At the HSE06+BSE level, orthorhombic CCl2F2 (Fdd2) (external pressure of 4 GPa) shows a binding energy E_bind of the lowest momentum-direct exciton of 2.851 eV and a RI at 589 nm (incl. excitons) of 1.710.
At the OFR2 level, orthorhombic Rh4CuAl3 (Pmmm) shows a N(E) within ~0.2 eV of EF of 0.427 states/eV per atom.
At the PBEsol level, monoclinic Y4FeRuCo2 (Pm) shows a magnetic moment of 0.3 μB/atom.
According to r2SCAN, rhombohedral CdGeCl6 (R-3) (cell parameters taken from CdSnCl6) has a me* of 0.53 m0.
According to SCAN, cubic Cs2KTiF6 (Fm-3m) has a magnetic moment of 0.1 μB/atom.
At the PET-MAD-S 1.6 (machine-learned potential) level, orthorhombic NbPdSi (Pnma) (+2% [100] uniaxial strain) shows a V/N of 15 A^3/atom.
According to vdW-DF2, TiAl2 (I41/amd) (+3% biaxial strain in the (001) plane) has a N(E) within ~0.4 eV of EF of 0.482 states/eV per atom.
According to r2SCAN+D3(BJ), Ga5Al3Se7S (P3m1) (+4.5% shear strain between [11-20] and [0001]) has a me* of 0.28 m0.
According to EV93, trigonal SnPt2S3Se3 (P3m1) has a harmonic mean of the directional hole effective masses of 1.745 m0.
According to RPA@r2SCAN, epsilon-NbN (P63/mmc) has a ΔHf of -1.0 eV atom⁻¹. In the lab, NbN (hexagonal) shows a formation enthalpy of -55.9 kcal/mol (298 K).
At the SOGGA level, tetragonal CoPt12Ni3 (P4/mmm) (cell parameters taken from CoPt12Pd3) shows a magnetic moment of 0.4 μB/atom.
At the vdW-DF-cx level, BaCuO2 (Cmmm) (+1.6% uniaxial strain along [010]) shows a V/N of 15 A^3/atom.
At the WC level, BaVCoP2 (I-4m2) (at 1.5 GPa) shows a N(E) within ~0.2 eV of EF of 0.893 states/eV per atom, a spin polarization near the Fermi level of 36.01 % and a highest spin magnetic moment among all atomic sites of 0.628 μB.
At the r2SCAN level, hexagonal HfN (P63/mmc) (starting model isostructural with NiAs) shows a single-crystal elastic constant C13 of 156.4 GPa, a single-crystal elastic constant C33 of 569.2 GPa, a single-crystal elastic constant C44 of 98.07 GPa, a total energy with respect to the P63/mmc structure of 337.3 meV per atom, a VRH Poisson's ratio of 0.271 and a longitudinal wave velocity of the polycrystalline aggregate of 5.779 km s⁻¹. As measured, HfN (Fm-3m) has a Poisson's ratio of 0.28 (sound velocity).
At the MACE-MPA-0 (machine-learned potential) level, FeCoO4 (Imm2) shows a lowest zone-centre optic mode frequency (negative when imaginary) of 122.3 cm⁻¹.
According to SevenNet-0 (machine-learned potential), Mg4RuCu3 (P4/mmm) has a lowest zone-centre optic mode frequency (negative when imaginary) of 55.35 cm⁻¹.
At the LDA level, cubic SrCu3Ge4O12 (Im-3) (+2% biaxial strain parallel to (001)) shows a magnetic moment of 0.1 μB/atom.
At the HISS level, NaBiTi2O6 (C2/c) shows a lowest zone-centre optic mode frequency (negative when imaginary) of 35.71 cm⁻¹.
According to MACE-MPA-0+D3(BJ) (machine-learned potential), triclinic C4Cl4S3 (P-1) (-1.5% biaxial strain parallel to (001)) (remark: doubtful: it relaxed to a cell whose proportions differ from the given one's by over 8%) has a V/N of 22 A^3/atom. Experimentally, unstrained C4Cl4S3 (P-1) has a volume of 21.18 Å³/atom (180 K, diffraction).
According to PBEsol, tetragonal HgTiPt6 (P4/mmm) has a ΔHf of -0.5 eV atom⁻¹.
According to optB88-vdW, α-WO3 (P4/ncc) (+1.2% [100] uniaxial strain) has a me* of 0.23 m0. When unstrained WO3 (P21/c) is measured, the electron mass is 0.9 m_e (298 K, approximate value).
At the SevenNet-0 (machine-learned potential) level, tetragonal SmAsSe (P4/nmm) (-2.4% biaxial strain parallel to (001)) shows a V/N of 23 A^3/atom.
According to r2SCAN, orthorhombic BeSiN2 (Pna21) has a density ρ of 3.236 g/cm³, a mean nearest-neighbor separation of 1.743 Å, a cell parameter a of 4.973 Å, a lattice parameter b of 5.746 Å, a unit cell dimension c of 4.676 Å and a shortest interatomic distance involving Be of 1.762 Å. Experimentally, it has a density of 3.24 g/cm³ (298 K, X-ray) and a = 4.977, b = 5.747, c = 4.674 Å (diffraction, on the paper's own axes).
At the WC level, tetragonal Hf2TaRu (P4/mmm) shows a calculated electronic band gap of 0.0 eV.